Simulation summary

DFT-PBEsol predicts that TiSi2C3 (Imm2, No. 44) (remark: without LO-TO splitting) has a highest optical phonon frequency at Γ of 786 cm^-1.
DFT (LDA) gives zinc-blende CdTe (F-43m) a V/N of 33 Å^3/atom. As measured, it has a volume of 34.01 Å³/atom (diffraction).